Simulation summary

At the HSE06 level, Ba<sub>2</sub>SrSn<sub>3</sub>O<sub>9</sub> [P4/mmm, #123] shows a computed direct gap E<sub>g</sub>,dir of 2.839 eV.
According to WC, ScInN<sub>2</sub> [I4<sub>1</sub>/amd, #141] has a computed bandgap of 1.71 eV.
At the r2SCAN level, Sr<sub>2</sub>ZrTiO<sub>6</sub> [I4/m, #87] (-0.75% uniaxial strain along [110]) shows an elastic strain energy of 0.686 meV atom⁻¹ and a tension-positive uniaxial stress of -2.043 GPa.
In experiments on InAs (P63mc), a = 4.274 Å (wurtzite). In experiments on InAs (zincblende, F-43m), the density is 5.7 g/cm³ (298 K). At the PBEsol level, wurtzite InAs [P63mc] shows a density of 5.585 g cm⁻³, a mean nearest-neighbour distance of 2.634 Å, an a-axis length of 4.296 Å, a c lattice constant of 7.058 Å and an avg. NN distance at the As site (4 neighbors) of 2.636 Å.
At the HSEsol level, a two-dimensional crystal of In<sub>2</sub>TeSe shows a computed direct gap E<sub>g</sub>,dir of 1.842 eV.
According to PBE, Be<sub>2</sub>LuN<sub>2</sub>Cl [P-6m2, #187] has a density of 6.168 g cm⁻³, a mean nearest-neighbour distance of 1.993 Å, an a-axis length of 3.090 Å, a c lattice constant of 8.352 Å and an avg. NN distance at the Lu site (6 neighbors) of 2.334 Å.
At the PBE level, Pd<sub>3</sub>Au<sub>3</sub>In<sub>2</sub> [R-3m, #166] shows a V/N of 17.8 Å³ per atom.
At the PBE+U level, Eu3Co3Zn [Cmcm] shows an a-axis length of 4.446 Å, a lattice constant b of 10.75 Å and a c lattice constant of 12.80 Å.
At the HSE06 level, Li<sub>2</sub>VSe<sub>2</sub> [P-4m2, #115] (spins alternating (100) planes) shows a net magnetization of 0.00 Bohr magnetons per atom.
At the PBE+D3(BJ) level, B<sub>4</sub>NPAs<sub>2</sub> [Pmm2, #25] (at 6 GPa) (remark: doubtful: the k-mesh, or the interpolation on it, may be too coarse) shows an a-axis length of 3.094 Å, a c lattice constant of 5.428 Å, a shortest P nearest-neighbour distance of 1.751 Å and a longest P bond length in the first coordination shell of 1.765 Å.
According to LDA, wurtzite AlAs (+0.75% uniaxial strain along [1-100]) has an elastic strain energy of 0.403 meV atom⁻¹ and a tension-positive uniaxial stress of 0.817 GPa.
At the PBEsol level, 6H-ZnS (started as P63mc (form 2)) (remark: doubtful: it includes the strain energy of another functional's geometry) shows an energy per atom referenced to form 1 in space group P63mc of -0.23 meV atom⁻¹.
According to PBE, Li<sub>3</sub>SbO<sub>4</sub> [P-43m, #215] has a density of 2.142 g cm⁻³, a mean nearest-neighbour distance of 2.028 Å, an a-axis length of 5.430 Å and an avg. NN distance at the O site (4 neighbors) of 2.156 Å.
Measurements on SiO2 (amorphous, vitreous silica) find a static permittivity of 3.8 (293 K). At the PBEsol level, β-quartz SiO<sub>2</sub> shows an ε(0) of 4.5.
At the LDA level, WMoSe<sub>2</sub>Te<sub>2</sub> [P-6m2, #187] shows an electron band mass of 0.70 m₀.
Experiment gives MgGeN2 (Pna21) a band gap of 4.28 eV (film, optical transmittance). According to PBE, MgGeN<sub>2</sub> [R3m, #160] (remark: doubtful: the gap is so narrow that the bands may be crossed or inverted) has a computed bandgap of 0.12 eV.
According to PBE+D3(BJ), In<sub>2</sub>AlAs<sub>3</sub> [I-4m2, #119] (-3.6% biaxial strain in the (110) plane) has a V/N of 25.4 Å³ per atom.
According to r2SCAN, Mg<sub>4</sub>MnO<sub>6</sub> [R-3c, #167] has a maximum local spin moment of 2.840 Bohr magnetons.
According to PBE+D3(BJ), ZrS2 [P21/c] has a computed direct gap E<sub>g</sub>,dir of 1.005 eV.
According to PBEsol, Bi<sub>2</sub>ScFeO<sub>6</sub> [R3, #146] has a net magnetization of 0.50 Bohr magnetons per atom.
According to PET-OMat-S (machine-learned potential), L10 TiGa (remark: without LO-TO splitting) has a highest optical phonon frequency at Γ of 257 cm⁻¹.
At the PBEsol level, La3AlC [Pm-3m] shows an a-axis length of 5.135 Å, a density of 5.590 g cm⁻³, a mean nearest-neighbour distance of 2.780 Å, a shortest C nearest-neighbour distance of 2.567 Å and a longest C bond length in the first coordination shell of 2.567 Å.
At the rev-vdW-DF2 level, InScAsI [P-6m2, #187] shows an a-axis length of 3.998 Å, a c lattice constant of 18.66 Å, a density of 4.649 g cm⁻³, a mean nearest-neighbour distance of 2.764 Å, a shortest I nearest-neighbour distance of 3.029 Å and a longest I bond length in the first coordination shell of 3.029 Å.
At the MS2 level, TaN [P-6m2, #187] (on the lattice of WN) shows a N(E) within ~0.2 eV of E<sub>F</sub> of 0.026 states/eV per atom.
At the WC level, MnVPAs [P3m1, #156] shows a N(E) within ~0.2 eV of E<sub>F</sub> of 0.709 states/eV per atom, a mean Fermi velocity ⟨v<sub>F</sub>⟩ of 2.271 10⁵ m/s, a spin polarisation near the Fermi level of -2.19 % and a maximum local spin moment of 1.791 Bohr magnetons.
Measurements on CdSe (P63mc) find a volume of 28.05 Å³/atom (diffraction). At the LDA level, wurtzite CdSe [P6<sub>3</sub>mc, #186] shows a V/N of 27.3 Å³ per atom.
According to WC, a two-dimensional crystal of Cd<sub>2</sub>ZnCl<sub>6</sub> (+1.2% biaxial strain in its plane) has a frequency of the lowest Γ-point optical mode (negative values denote imaginary frequencies) of 44.02 cm⁻¹.
According to PBEsol, Rb<sub>4</sub>GaNbF<sub>12</sub> [P-3m1, #164] (on the lattice of Rb4GaVF12) has a computed bandgap of 3.32 eV.
According to revPBE, CoPt<sub>3</sub>Cu<sub>2</sub> [P3m1, #156] (-4.5% biaxial strain in the (11-20) plane) has a net magnetization of 0.38 Bohr magnetons per atom.
At the HSE06@PBE level, KRbSn2O3 [R-3m] (+1.6% biaxial strain in the (0001) plane, other dimensions held) shows a computed bandgap of 1.65 eV.
At the HSE06@PBE level, W<sub>4</sub>S<sub>7</sub>Se [Pm, #6] (-2.4% biaxial strain in the (001) plane, other dimensions held) shows a computed direct gap E<sub>g</sub>,dir of 1.660 eV.
According to MEAM (force field), MnFe<sub>2</sub> [Cmme, #67] (remark: without LO-TO splitting) has a highest optical phonon frequency at Γ of 270 cm⁻¹.